DFT results

When sodium indate (R3̄m) is calculated with HSEsol, the lattice constant a is 3.213 Å and the lattice constant c is 16.229 Å. Experimentally, it has a = 3.235 Å (rhombohedral delafossite, hexagonal setting).
When Ruddlesden-Popper distrontium titanate (I4/mmm) is calculated with HSE06+D3, the calculated band gap is 3.63 eV. As measured, it has a band gap of 3.52 eV (powder, 295 K, diffuse reflectance).
We ran PBE on calcite-type vanadium(III) borate and found that its lattice constant a is 4.637 Å and its lattice constant c is 14.662 Å. Experimentally, it has a = 4.573, c = 14.32 Å (diffraction).
We ran HSE06 on CaZnOS (P63mc) and found that its calculated least direct gap is 3.97 eV. As measured, it has a band gap of 4.27 eV (powder, diffuse reflectance).
When cubic trisilicon tetranitride is calculated with vdW-DF3-opt2, the longitudinal speed of sound is 12.7 km/s, the transverse speed of sound is 7.98 km/s and the Debye temperature is 1275 K. When it is measured, the longitudinal speed of sound is 12.55 km/s (cubic spinel (gamma), ceramic, Brillouin scattering) and the transverse speed of sound is 7.84 km/s (cubic spinel (gamma), ceramic, Brillouin scattering). When Si3N4 (phase not stated) is measured, the Debye temperature is 1248 K.
When SmAlO3 (Pnma) is calculated with HSE06, the volume is 10.4 Å³ per atom. Measurements on it find a volume of 10.46 Å³/atom (diffraction).
We ran HSEsol on olivine Tm₂ZnS₄ and found that its volume is 22.5 Å³ per atom. As measured, it has a volume of 23.21 Å³/atom (diffraction).
When rubidium iron molybdate (P3̄m1) is calculated with RPBE, the spin moment of Fe is 3.84 μB. In the lab, RbFeMo2O8 (P-3) shows an ordered moment of 3.9 μB (for Fe).
When CsCl-type MgAg is calculated with vdW-DF2, the volume is 19.8 Å³ per atom. When MgAg (Pm-3m) is measured, the volume is 18.00 Å³/atom (diffraction).
When scheelite lithium yttrium tetrafluoride is calculated with BLYP, the bulk modulus is 75 GPa. When it is measured, the bulk modulus is 81 GPa (Voigt average of ultrasonic elastic constants).
When beta-K2SO4-type dibarium silicate is calculated with r2SCAN0, the volume is 15.8 Å³ per atom. Measurements on Ba2SiO4 (Pnma) find a volume of 15.84 Å³/atom (diffraction).
We ran PBE on HfB₂O₅ (P2₁/c) and found that its lattice constant a is 4.424 Å, its lattice constant b is 6.961 Å, its lattice constant c is 9.041 Å and its cell angle β is 90.63 degrees. When HfB2O5 (P21/c) is measured, a = 4.385, b = 6.906, c = 8.976 Å (X-ray diffraction, on the paper's own axes).
We ran PBE+D3 on iron(II) pyroborate (P1̄) (remark: D3 may have made this false) and found that its volume is 9.8 Å³ per atom.
When B2 caesium chloride is calculated with HSE06+D3, the energy of formation is -2.28 eV per atom. In the lab, it shows a formation enthalpy of -443.1 kJ/mol (298.15 K, evaluated thermochemical data).
We ran HSEsol on antiferroelectric orthorhombic lead hafnium oxide and found that its isotropic shear modulus is 81.5 GPa, its isotropic Young's modulus is 205 GPa, its isotropic Poisson's ratio is 0.259, its elastic constant C11 is 208 GPa, its elastic constant C12 is 96.1 GPa and its elastic constant C13 is 66.1 GPa.
We ran HSE06 on LuFeO₃ orthoferrite and found that its energy of formation is -2.72 eV per atom.
We ran PBE0 on xenotime yttrium(III) phosphate (remark: without LO-TO splitting) and found that its top optical phonon is 1074 cm⁻¹. In experiments on YPO4 (I41/amd), the highest zone-centre phonon is 1058 cm⁻¹ (Raman).
When w-indium mononitride is calculated with SCAN, the elastic constant C33 is 230 GPa, the elastic constant C44 is 51.0 GPa and the elastic constant C66 is 57.5 GPa. Experimentally, InN (P63mc) has a C33 of 265 GPa (film, grazing-incidence inelastic x-ray scattering), a C44 of 55 GPa (film, grazing-incidence inelastic x-ray scattering) and a C66 of 58 GPa (film, grazing-incidence inelastic x-ray scattering).
When Heusler Pd₂MnSn is calculated with r2SCAN+D4, the spin moment of Mn is 4.19 μB. As measured, it has an ordered moment of 4.2 μB (for Mn).
We ran PBE+D3 on tetragonal ferrous telluride and found that its spin moment of Fe is 2.01 μB. In the lab, FeTe (P4/nmm) shows an ordered moment of 2.3 μB (for Fe, approximate).
We ran SCAN on D023 zirconium trialuminide (I4/mmm) and found that its lattice constant a is 3.994 Å and its lattice constant c is 17.237 Å. Experimentally, it has a = 4.007, c = 17.286 Å (D0_23).
We ran r2SCAN-L on orthorhombic silicon(IV) sulfide and found that its lattice constant a is 5.732 Å, its lattice constant b is 9.771 Å and its lattice constant c is 5.555 Å. In experiments on it, a = 5.564 Å (structure determination, on the paper's own axes).
We ran BLYP on Ba2GaSe4 (P21/c) and found that its calculated least direct gap is 1.10 eV. When Ba2GaSe4 (P21/c) is measured, the band gap is 1.63 eV (UV/vis/NIR diffuse reflectance).
When skutterudite cobalt triphosphide is calculated with vdW-DF2, the energy of formation is -0.33 eV per atom. As measured, it has a formation enthalpy of -204.6 kJ/mol (298 K).